First-principles data

Sc<sub>2</sub>Hf<sub>5</sub>ZrN<sub>8</sub> (I4/mmm) (-2% biaxial strain parallel to (110)) was studied in PBEsol, where its theoretical band gap equals 0.00 eV. CaPbTeO6 (P312) (on the lattice of SrPbTeO6) was studied in DD-PBE0, where its theoretical band gap equals 3.87 eV. Ag<sub>2</sub>Al<sub>3</sub> (I4/mmm) (using the Cu<sub>2</sub>Al<sub>3</sub> cell parameters) was studied in LDA, where its theoretical band gap equals 0.00 eV. Y<sub>3</sub>Pt<sub>4</sub>As<sub>4</sub> (Immm) (using the Y<sub>3</sub>Ni<sub>4</sub>As<sub>4</sub> cell parameters) was studied in r2SCAN, where its theoretical band gap equals 0.00 eV. Within PBEsol, CdPbSeTe (P4/nmm) (under an applied pressure of 4 GPa) is found to have a theoretical band gap of 0.00 eV. Within HSEsol+SOC, Ta<sub>2</sub>Cr (I4/mmm) is found to have a theoretical band gap of 0.00 eV. Ca<sub>8</sub>Ni<sub>3</sub>Pt (Pm) was studied in v2-sregTM, where its theoretical band gap equals 0.00 eV. Within BEEF-vdW, VNb2Mn3 (I4/mmm) is found to have a theoretical band gap of 0.00 eV. Within HSE06, IrAgNi2Al4 (I4mm) is found to have a theoretical band gap of 0.00 eV. AgCuIn<sub>2</sub>S<sub>4</sub> (P1) was studied in HSE06, where its theoretical band gap equals 0.56 eV. Within r2SCAN+rVV10, Sn<sub>3</sub>ZnO<sub>4</sub> (Amm2) is found to have a theoretical band gap of 0.91 eV. Within HSE06+D3, C<sub>4</sub>H<sub>11</sub>NO<sub>2</sub>Se (Pmn2<sub>1</sub>) is found to have a theoretical band gap of 5.81 eV. Within HSE12+SOC, SrMoO3 (Imma) (-0.75% uniaxial strain along [001]) is found to have a theoretical band gap of 0.00 eV. zincblende indium phosphide (shear strain of +2.25% between the [001] and [110] directions) was studied in r2SCANh, where its theoretical band gap equals 1.51 eV. As measured, unstrained InP (sphalerite, F-43m) has a band gap of 1.35 eV (at Γ). Within evGW@r2SCAN, Bi3S3O2 (I4/mmm) (at 2 GPa) is found to have a theoretical band gap of 0.72 eV. AuAgS4 (P2/c) was studied in HSE06, where its theoretical band gap equals 1.24 eV. Within BEEF-vdW, Pd4PtNi5 (C2/m) (on the lattice of Fe4PtNi5) is found to have a theoretical band gap of 0.00 eV. BaCaCo<sub>2</sub>O<sub>8</sub> (C2) was studied in HSE06, where its theoretical band gap equals 2.40 eV. LaB<sub>4</sub>C<sub>4</sub> (P-6m2) (+1.2% biaxial strain parallel to (0001)) was studied in HSE06, where its theoretical band gap equals 0.00 eV. OsS<sub>2</sub>Br<sub>12</sub> (C2/m) (using the OsSe<sub>2</sub>Br<sub>12</sub> cell parameters) was studied in HSE12s, where its theoretical band gap equals 1.47 eV. Ca<sub>2</sub>ZnO<sub>3</sub> (P-3m1) was studied in DD-PBE0, where its theoretical band gap equals 5.35 eV. CuInSnS<sub>4</sub> thiospinel (Imma) was studied in r2SCAN, where its theoretical band gap equals 0.71 eV. Measurements on CuInSnS4 (alloy, Fd-3m) find a band gap of 1.58 eV (80 K, photoluminescence). gamma-gallium selenide (R3m) was studied in LDA, where its theoretical band gap equals 0.71 eV. Measurements on GaSe (R3m) find a band gap of 2.0 eV. Ti<sub>2</sub>Co<sub>5</sub>NiAl<sub>4</sub> (I4/mmm) was studied in AM05, where its theoretical band gap equals 0.00 eV. Within r2SCAN+rVV10+SOC, Ta<sub>3</sub>W (Immm) (shear strain of +1.8% between the [100] and [010] directions) is found to have a theoretical band gap of 0.00 eV. Within GW (G0W0 from HSE06), carbon dioxide (P4<sub>2</sub>/mnm) (initial space group P42/mnm) is found to have a theoretical band gap of 10.99 eV. Within r2SCAN, rocksalt rubidium fluoride (+2% uniaxial strain parallel to [001]) is found to have a theoretical band gap of 6.28 eV. Experiment gives unstrained RbF (cubic NaCl, Fm-3m) a band gap of 10.0 eV. Mo<sub>5</sub>Ni<sub>2</sub> (C2/m) was studied in HSE06, where its theoretical band gap equals 0.00 eV. high-pressure clinoenstatite (MgSiO3) (C2/c) (+2% biaxial strain in the (100) plane, other dimensions held) was studied in HSE06, where its theoretical band gap equals 6.29 eV. In experiments on unstrained MgSiO3 (enstatite, Pbca), the band gap is 8.8 eV (300 K, normal-incidence specular reflectance). Within PBEsol, Ag<sub>3</sub>AlS<sub>4</sub> (I-42m) is found to have a theoretical band gap of 0.00 eV. Sr<sub>3</sub>Sb<sub>2</sub>O<sub>8</sub> (R-3m) (-2% biaxial strain parallel to (0001)) was studied in HSE06, where its theoretical band gap equals 4.46 eV. Within HISS, TaMoRuCo4Rh (Amm2) (-1.5% uniaxial strain along [100]) is found to have a theoretical band gap of 0.00 eV.